CoLa$_8$BaSi$_6$O$_{26}$ (space group P3); r2SCAN+U (remark: the magnetic order is undecided); magnetic moment 0.1 μB/atom
VHfN$_2$(11$\bar{2}$4) slab (space group P6$_3$/mmc); r²SCAN; surface formation energy 1.6 J m-2
ilmenite-type ZnTiO3 (space group R-3), interstitial Al; r2SCAN, against HSE06's band edges; depth of the defect's deepest level from the nearer band edge 0.97 eV
Y$_5$Sb$_4$Se(105) slab (space group Immm); RPBE (remark: on (105), next to Sb and Y); dissociative adsorption barrier of gas-phase N$_2$ (RPBE) 2.90 eV; dissociative chemisorption energy of N$_2$ with fragments on neighbouring sites at the RPBE level 0.91 eV
Hg2CdS3 (space group Cc); the study of doping limits (r2SCAN+rVV10, against HSE06's band edges); n-type Fermi-level limit below E$_C$ -0.71 eV; p-type pinning energy relative to the VBM 0.17 eV; minimum of the electron and hole doping limits -0.71 eV
Hf6Ni16Ge7 (space group Fm-3m), (110) surface; RPBE; RPBE molecular adsorption energy of H$_2$O -0.81 eV
La3SnO6 (space group R-3); r2SCAN+rVV10; average volume per atom 17 Å3/atom
TaV5C4 (space group C2/m); r²SCAN; theoretical density 7.42 g/cc; E$_{compound}$ − E$_{competing}$ phases 111 meV atom⁻¹; crystal binding energy relative to isolated atoms 6.69 eV atom⁻¹; density of states at the Fermi level 0.53 per eV per atom
Ti6N (space group P-31m); r²SCAN; formation energy -0.6 eV atom⁻¹
W$_3$TeO$_{12}$ (space group P1); HSE06; calculated SOC-corrected band gap 3.41 eV
NiYCa (space group Cmcm); r²SCAN; elastic shear modulus 19 GPa; Young modulus 48 GPa
Sc2CoSn6 (space group Cmmm), (010) surface; r²SCAN (remark: on the Sc side of (010), next to Sc); ΔE‡_diss(H$_2$*, r²SCAN) 0.93 eV; activation barrier E$_a$ for dissociative adsorption of H$_2$(g) calculated with the r2SCAN functional 0.702 eV; r2SCAN final-state (FS) energy of H$_2$ split into neighbouring adsorbates 0.40 eV; transition-state energy E$_{TS}$ for dissociative adsorption of H$_2$ (r²SCAN) 0.70 eV
ZnCdTeSe (space group R3m); the study of doping limits (r2SCAN+rVV10, against HSE06's band edges); n-type Fermi-level limit below E$_C$ -0.35 eV; p-type pinning energy relative to the VBM -0.41 eV
BaTi5O11 (space group P21/c), (011) surface; r²SCAN; E$_{vac}$ − E$_{VBM}$ 7.4 eV
Mg4AgIn7 (space group C2/m); r2SCAN+rVV10; formation energy -0.1 eV atom⁻¹
tetragonal MoSrO$_4$; r²SCAN; direction-averaged CLTE at 300 K (full QHA with r2SCAN) 13.0 ppm/°C; fraction of the positive contribution to thermal expansion canceled by modes with negative Grüneisen parameters at 300 K (r2SCAN) 0.00 %; min. directional CLTE (r2SCAN, 300 K) 8.7 ppm/°C; largest principal value of the r²SCAN thermal expansion tensor at 300 K 19.1 ppm/°C; vs experimental value: linear thermal expansion coefficient = 11.5 10⁻⁶/K (powder, 298 to 1273 K, high-temperature X-ray diffraction)
Heusler AlNi$_2$Sc; r2SCAN+rVV10; theoretical density 5.85 g/cc; E$_{compound}$ − E$_{competing}$ phases -5 meV atom⁻¹; crystal binding energy relative to isolated atoms 5.06 eV atom⁻¹; density of states at the Fermi level 0.54 per eV per atom
Ag$_{11}$Ba$_3$ (space group Immm); r²SCAN; average volume per atom 24 Å3/atom
Au$_3$Rh$_3$Sc$_2$ (space group Pmmm); r2SCAN+rVV10; average volume per atom 16 Å3/atom
sylvite (KCl); derived from r2SCAN, and from the RPA on the lowest face (on RPBE's orbitals, with r2SCAN's relaxation); RPA Griffith toughness 0.097 MPa √m
GaAlP$_2$O$_8$ (space group P3$_2$21); HSE06; calculated energy gap 7.1 eV
double perovskite LiBa2ReO6 (space group Fm-3m); r²SCAN; static dielectric constant 25
kesterite ZnAg$_2$GeS$_4$ (space group I$\bar{4}$), pH: 7; a Pourbaix diagram (r2SCAN, with tabulated energies of ions and oxides); ΔG$_{pbx}$ (pH 7, 1.23 V) 3.90 eV atom⁻¹; dissolved plus gaseous atom fraction on an O- and H-free basis (pH = 7, E = 1.23 V) 100 %; volume ratio of oxygen-containing solid products to the parent phase at pH 7 and 1.23 V 0.0
SnBa$_3$O$_4$ (space group Pmn2$_1$); derived from the study of a defect (r2SCAN, against HSE06's band edges), and from the study of self-trapping (r2SCAN, with the carrier's self-interaction removed); ΔE for replacing h⁺ with H⁺ -0.73 eV